Q: What does PBE0 give for AgCuCl<sub>2</sub> in P3m1 (+1.2% (0001) biaxial strain)?
A: The theoretical smallest direct gap is 2.779 eV.

Q: What does PBE0 give for rutile germanium(IV) oxide in P4<sub>2</sub>/mnm (+0.8% (001) biaxial strain)?
A: The theoretical smallest direct gap is 3.743 eV.
Experiment gives unstrained GeO2 (rutile, P42/mnm) a band gap of 4.68 eV.

Q: What does DFT (PBE) give for ordered Si<sub>2.5</sub>Ge<sub>0.5</sub>N<sub>4</sub> in Pm (ε<sub>biax</sub> = +3% in the (001) plane, all other strains zero)?
A: The theoretical smallest direct gap is 3.541 eV.

Task: estimate the PBEsol0 result for Ga<sub>3</sub>PAs<sub>2</sub> in I-4m2.
Answer: theoretical smallest direct gap 2.322 eV

Q: What does DFT-LDA give for YIn<sub>2</sub>GaN<sub>4</sub> in Cm?
A: The theoretical smallest direct gap is 0.538 eV.

Q: What does rev-vdW-DF2 give for WMo<sub>3</sub>Se<sub>6</sub>Te<sub>2</sub> in P3m1?
A: The theoretical smallest direct gap is 1.034 eV.

Task: estimate the HSE06@PBE result for LiCaP in P-62m.
Answer: theoretical smallest direct gap 2.325 eV

Task: estimate the hybrid DFT (HSE06) result for a sheet of CdSc<sub>2</sub>Se<sub>4</sub> (keeping the MgSc<sub>2</sub>Se<sub>4</sub> lattice).
Answer: theoretical smallest direct gap 2.124 eV

Q: What does DFT (PBEsol) give for SnSi<sub>3</sub>CGe<sub>3</sub> in Cm ([100] axis strained uniaxially by -1%)?
A: The theoretical smallest direct gap is 0.266 eV.

Task: estimate the DFT (PBEsol) result for TaNbO<sub>5</sub> in P2/m (ε<sub>biax</sub> = +1% in the (100) plane, all other strains zero).
Answer: theoretical smallest direct gap 1.746 eV

Q: What does PBE0 give for trisodium arsenide (Na<sub>3</sub>As) in P6<sub>3</sub>/mmc (keeping the Na<sub>3</sub>Sb lattice)?
A: The theoretical smallest direct gap is 0.963 eV.

Task: estimate the LDA (VWN) result for LiAlBr4 in P-4m2.
Answer: theoretical smallest direct gap 0.587 eV

Task: estimate the HSE06@PBE result for ZnO in P6422.
Answer: theoretical smallest direct gap 2.365 eV
In experiments on ZnO (P63mc), the band gap is 3.4 eV.

Task: estimate the GW (G₀W₀@PBE) result for cubic diamond (carbon) (at p = 2 GPa).
Answer: theoretical smallest direct gap 7.378 eV
When C (diamond, Fd-3m) at ambient pressure is measured, the smallest direct gap is 7.3 eV (298 K).

Q: What does hybrid DFT (HSE06) give for a sheet of germanium(II) selenide (GeSe)?
A: The theoretical smallest direct gap is 1.558 eV.

Task: estimate the DFT (r2SCAN) result for HfMoO<sub>5</sub> in I4mm (at p = 7.5 GPa).
Answer: theoretical smallest direct gap 1.484 eV

Q: What does PBE+D3(BJ) give for HfSn<sub>3</sub>Se<sub>8</sub> in P-3m1 (-1.2% (0001) biaxial strain)?
A: The theoretical smallest direct gap is 0.406 eV.

Q: What does GW (G₀W₀@PBEsol) give for cubic perovskite barium zirconium oxide ([111] axis strained uniaxially by +2.4%)?
A: The theoretical smallest direct gap is 4.833 eV.
As measured, unstrained BaZrO3 (cubic perovskite, Pm-3m) has a smallest direct gap of 5.3 eV (Gamma-Gamma).

Q: What does HSE06@PBE give for AgCd<sub>2</sub>AlS<sub>4</sub> in Pmn2<sub>1</sub> (+2% (001) biaxial strain)?
A: The theoretical smallest direct gap is 2.590 eV.

Task: estimate the DFT (r2SCAN) result for PbSrZr<sub>2</sub>O<sub>6</sub> in P4/mmm (keeping the PbSrTi<sub>2</sub>O<sub>6</sub> lattice).
Answer: theoretical smallest direct gap 4.089 eV

Q: What does DFT (PBE) give for La<sub>3</sub>YAl<sub>4</sub>O<sub>12</sub> in Im-3m (at p = 12 GPa)?
A: The theoretical smallest direct gap is 3.527 eV.

Q: What does GLLB-SC give for ScGa<sub>2</sub>AlO<sub>6</sub> in Cm (at p = 10 GPa)?
A: The theoretical smallest direct gap is 5.721 eV.

Q: What does B3LYP give for PbSrSn<sub>2</sub>O<sub>6</sub> in P4/mmm?
A: The theoretical smallest direct gap is 3.738 eV.

Q: What does hybrid DFT (HSE06) give for SrIn<sub>2</sub>As<sub>2</sub> in P6<sub>3</sub>/mmc (-3.6% strain along [11-20], no Poisson relaxation)?
A: The theoretical smallest direct gap is 0.513 eV.

Task: estimate the DFT (PBE) result for Sr2TiPbO6 in P4/mmm.
Answer: theoretical smallest direct gap 1.820 eV

Task: estimate the GFN1-xTB (tight binding) result for ordered Si<sub>0.5</sub>Ge<sub>0.5</sub> in P3m1 (at p = 4 GPa) (remark: doubtful: the gap is so narrow that the bands may be crossed or inverted).
Answer: theoretical smallest direct gap 0.977 eV

Task: estimate the MS2 result for Y<sub>2</sub>SiGeO<sub>7</sub> in Cm.
Answer: theoretical smallest direct gap 4.911 eV

Q: What does HSE06@PBE give for zinc silicon nitride (ZnSiN<sub>2</sub>) in R3m ([11-20] axis strained uniaxially by -1.5%)?
A: The theoretical smallest direct gap is 2.183 eV.

Q: What does hybrid DFT (HSE06) give for HfSnO<sub>4</sub> in Cmmm (-0.5% (001) biaxial strain)?
A: The theoretical smallest direct gap is 4.135 eV.

Q: What does GW (G₀W₀@LDA) give for carobbiite (potassium fluoride) ([001] axis strained uniaxially by +2%)?
A: The theoretical smallest direct gap is 10.12 eV.
As measured, unstrained KF (rocksalt, Fm-3m) has a band gap of 10.7 eV.

Task: estimate the GW (G₀W₀@PBE) result for CsKHCl in P4mm (+2.4% strain along [001], no Poisson relaxation).
Answer: theoretical smallest direct gap 5.605 eV

Q: What does HSE06@PBE give for In<sub>2</sub>GaAl<sub>2</sub>P<sub>5</sub> in Cm (-3% (010) biaxial strain)?
A: The theoretical smallest direct gap is 2.348 eV.